Computed values

Sc4AlInN6 (Cm) by PET-MAD-S 1.6 (machine-learned potential) → V/N 11.1 Å3/atom
Al2In2GaAs5 (Pm) by PET-MAD-S 1.6+D3(BJ) (machine-learned potential) → V/N 24.6 Å3/atom
Ga3As2Sb (Imm2) by PET-OMAD-S (machine-learned potential) → V/N 24.5 Å3/atom
FeCoNi2 (P4mm) by EAM (force field) → V/N 11.1 Å3/atom
SnGe (R-3m) by AM05 → V/N 29.0 Å3/atom
BiSb3Te6 (Pm) by PBE+D3(BJ) → V/N 32.0 Å3/atom
Hf3Mo2WN6 (P-62m) by GGA-PBEsol → V/N 10.6 Å3/atom
Ba2ZrRuO6 (C2/m) by MACE-MPA-0 (machine-learned potential) → V/N 14.7 Å3/atom
InAlPSb (R3m) by SevenNet-l3i5 (machine-learned potential) → V/N 28.5 Å3/atom
η2-AlCu by MACE-MPA-0 (machine-learned potential) → V/N 14.0 Å3/atom [lab value: volume 14.03 Å³/atom (diffraction)]
Hf2ZrSnO8 (I-42m) by SevenNet-l3i5 (machine-learned potential) → V/N 11.6 Å3/atom
Sn3Si3Ge2 (P1) by GGA-PBE → V/N 24.1 Å3/atom
ordered Hf0.5Ti0.5O2 (C2/m) by MACE-MPA-0 (machine-learned potential) → V/N 13.1 Å3/atom
sudburyite (PdSb) by MACE-MPA-0 (machine-learned potential) → V/N 21.1 Å3/atom [lab value: volume 20.10 Å³/atom (diffraction)]
LaGdY10 (Cm) by GGA-PBEsol → V/N 31.5 Å3/atom
Nb2TiC3 (Immm) by GGA-PBE → V/N 10.9 Å3/atom
Ba2SrCaTi4O12 (I4/mmm) by MACE-MPA-0 (machine-learned potential) → V/N 12.6 Å3/atom
TiCoNiSi6 (I4mm) by GGA-PBE → V/N 14.3 Å3/atom
ScAlO3 (R3c) by GGA-PBE → V/N 10.1 Å3/atom [lab value: ScAlO3 (Pnma): volume 9.30 Å³/atom (293 K, diffraction)]
TiSe (Pnma) by r²SCAN → V/N 17.5 Å3/atom [lab value: volume 17.56 Å³/atom (diffraction)]
hexagonal WN (P-6m2) by GGA-PBE → V/N 10.4 Å3/atom [lab value: volume 10.23 Å³/atom (diffraction)]
Ba2N (R-3m) by GGA-PBEsol → V/N 33.8 Å3/atom [lab value: volume 35.03 Å³/atom (293 K, diffraction)]
ordered ZnS0.5Se0.5 (P3m1) by GGA-PBE → V/N 21.8 Å3/atom
CdCl2 (R-3m) by rev-vdW-DF2 → V/N 25.2 Å3/atom [lab value: volume 24.94 Å³/atom (diffraction)]